Calculated properties

Compound  Symmetry  Case  observed  Method  Result
tetragonal Li2BaSiS4  I-42m, No. 121  fixed Li2RaSiS4 cell  -  WC  calculated smallest direct gap 2.635 eV
monoclinic ZrMo2O8  C2/c, No. 15  -2.25% uniaxial strain parallel to [001]  -  PBEsol  calculated smallest direct gap 3.041 eV
ZnV2O6  Amm2  at 2 GPa  ZnV2O6 (C2/m) at ambient pressure: smallest direct gap 2.6 eV (powder, diffuse reflectance)  OFR2  calculated smallest direct gap 1.608 eV
orthorhombic Al2SnO5  Cmcm, No. 63  fixed Al2TiO5 cell  -  r²SCAN  calculated smallest direct gap 4.605 eV
tetragonal Pb4SeTe3  P4/mmm, No. 123  -  -  N12-SX  calculated smallest direct gap 0.858 eV
monoclinic CsC2O2  C2/m, No. 12  -2.4% uniaxial strain parallel to [010]  -  PBEsol  calculated smallest direct gap 2.682 eV
tetragonal FeAl3  P42/mnm, No. 136  fixed FeIn3 cell  -  HSE06  calculated smallest direct gap 1.095 eV
double perovskite Ba2InTaO6  -  -  -  GW (G0W0 from HSE06)  calculated smallest direct gap 6.502 eV
HfS3  P21/m  +4.5% uniaxial strain along [010], other dimensions held  HfS3 (monoclinic ZrSe3-type, P21/m): smallest direct gap 2.3 eV (nanostructure, UV-vis-NIR absorption)  HSE06+D3  calculated smallest direct gap 2.171 eV; energy relative to the unstrained cell 19.02 meV/atom; uniaxial stress, positive in tension 6.491 GPa
Sc2Se3  Pnma  +4.5% biaxial strain in the (001) plane  unstrained Sc2Se3 (Fddd): band gap 2.13 eV  PBE0+SOC  calculated smallest direct gap 1.597 eV; energy relative to the unstrained cell 33.23 meV/atom; mean in-plane stress, positive in tension 5.010 GPa
hexagonal TlGaSSe  P63mc, No. 186  ε_biax = +2.4% in the (0001) plane  -  HSE06+D3(BJ)  calculated smallest direct gap 0.561 eV; energy relative to the unstrained cell 11.12 meV/atom; mean in-plane stress, positive in tension 2.631 GPa
tetragonal ZnBeSe2  I-42d, No. 122  -  -  PBEsol+D3  calculated smallest direct gap 2.529 eV
KAsF6  R-3  +3% uniaxial strain along [0001]  -  GLLB-SC  calculated smallest direct gap 9.476 eV
wurtzite CdS  P63mc  at 3 GPa  CdS (P63mc) at ambient pressure: band gap 2.5 eV (298 K)  PBEsol  calculated smallest direct gap 1.142 eV
GaAl2P3  Imm2  at 4 GPa  -  r²SCAN  calculated smallest direct gap 2.159 eV
In3AlAs2P2  Fmm2  -  -  HSE06  calculated smallest direct gap 1.412 eV
monoclinic Zn3NCl2I  Pm, No. 6  -  -  DD-r²SCANH  calculated smallest direct gap 3.345 eV
tetragonal NaLiSeO4  I-4, No. 82  -  -  PBEsol+D3  calculated smallest direct gap 4.345 eV
tetragonal YScO2H2  P-4m2, No. 115  -  -  r²SCAN  calculated smallest direct gap 3.683 eV
Sc2CH2  P-3m1  on the lattice of Sc2CF2  -  HSE06+D3(BJ)  calculated smallest direct gap 1.664 eV
hexagonal AgRhO2  P63/mmc, No. 194  -  -  HSE06  calculated smallest direct gap 2.504 eV
tetragonal AgAuCdSiS4  I-4, No. 82  -  -  PBEsol  calculated smallest direct gap 0.569 eV
CaS  P63/mmc  -0.5% uniaxial strain along [11-20]  unstrained CaS (NaCl structure, Fm-3m): smallest direct gap 5.34 eV (2 K, at X)  HSE06  calculated smallest direct gap 3.917 eV
hexagonal NaAcSbH  P-6m2, No. 187  -1% uniaxial strain parallel to [0001]  -  r²SCAN  calculated smallest direct gap 0.980 eV